{"formula": "double perovskite Ba2GdSbO6", "xc": "GGA-PBE", "total magnetic moment per atom [μ_B/atom]": 0.00}
{"formula": "copper indium sulfide CuInS2", "sg": "Pna21, No. 33", "measured": "CuInS2 (I-42d): formation enthalpy = -0.5744 eV/atom", "xc": "r2SCAN+rVV10", "formation energy from the elements [eV/atom]": -0.63}
{"formula": "lutetium nickel boride LuNiB4", "sg": "Pbam, No. 55", "xc": "r²SCAN", "crystallographic density D_x [g/cm^3]": 8.34, "E_coh [eV/atom]": 6.22, "Fermi-level density of states [per eV per atom]": 0.29}
{"formula": "cesium mercury chloride Cs2HgCl4", "sg": "C2221, No. 20", "xc": "r2SCAN+rVV10", "formation energy from the elements [eV/atom]": -1.71}
{"formula": "LiBO2", "sg": "I-42d, No. 122", "xc": "the learned potential PET-MAD, at its own relaxed structure and not DFT's", "volume after relaxation with a machine-learning potential only [Å³ per atom]": 7.12, "ML-potential formation energy at its own relaxed geometry [eV/atom]": -2.573, "energy above hull after MLIP-only relaxation [meV atom⁻¹]": -24}
{"formula": "ScFe6Sn2Ge2", "sg": "R-3m", "xc": "r²SCAN", "formation energy from the elements [eV/atom]": -0.10}
{"formula": "Mg-Zr-In compound MgZrIn3", "sg": "P4/mmm, No. 123", "xc": "r²SCAN", "total magnetic moment per atom [μ_B/atom]": 0.00}
{"formula": "Sr2TiGeN4", "sg": "P4mm, No. 99", "xc": "HSE06", "calculated energy band gap [eV]": 1.21}
{"formula": "LiBC4N4", "sg": "P-43m", "measured": "density = 1.228 g/cm³ (cubic, calculated from X-ray cell)", "xc": "r²SCAN", "crystallographic density D_x [g/cm^3]": 1.17, "E_coh [eV/atom]": 5.62}
{"formula": "Ca2Fe(CN)2", "sg": "C2/m, No. 12", "xc": "r²SCAN", "formation energy from the elements [eV/atom]": -0.52}
{"formula": "cesium copper iron fluoride CsCuFeF6", "sg": "P41, No. 76", "xc": "r²SCAN", "formation energy from the elements [eV/atom]": -2.51}
{"formula": "PNH2F2", "sg": "P21/m, No. 11", "xc": "r2SCAN+D4", "crystallographic density D_x [g/cm^3]": 1.90, "energy relative to competing phases [meV atom⁻¹]": 149}
{"formula": "cobalt gallium tin sulfide Co3GaSnS2", "sg": "R3m, No. 160", "xc": "GGA-PBE", "formation energy from the elements [eV/atom]": -0.35}
{"formula": "BaBeSiO4", "sg": "Cm", "xc": "r²SCAN", "formation energy from the elements [eV/atom]": -3.18}
{"formula": "vanadium oxide V2O5", "sg": "Cc, No. 9", "measured": "V2O5 (Pmmn): formation enthalpy = -373 kcal/mol (298 K)", "xc": "r²SCAN", "formation energy from the elements [eV/atom]": -2.41}
{"formula": "indium vanadium tungsten oxide InVWO7", "sg": "R3, No. 146", "xc": "r²SCAN", "V/N [Å³ per atom]": 19.1}